Crystal, Symmetry, Case, Theory, Remark, Result, expt.
Heusler AlCu2Zr, Fm-3m, "(110) face, 8.7-Å-thick slab", EAM (force field), -, specific surface energy 1.64 J/m^2, -
orthorhombic palladium disulfide, -, "isolated sheet, number of layers: 1", DFT (r2SCAN), -, calculated Eg 1.31 eV, bulk PdS2 (Pbca): band gap = 0.7 eV
rock-salt zirconium nitride, -, "O(N) defect, 1 out of 16", DFT (PBEsol), -, a-axis lattice constant 4.554 Å; mean dopant–neighbour distance over the 6 closest atoms 2.359 Å; lattice volume change on a per-atom basis 0.120 %, -
Bi2Sb4Se6Te3, -, "S(Se) defect (next to 3 Sb) in a sheet, 1 out of 12", revTPSS, doubtful, conduction band minimum below the vacuum level 4.84 eV, -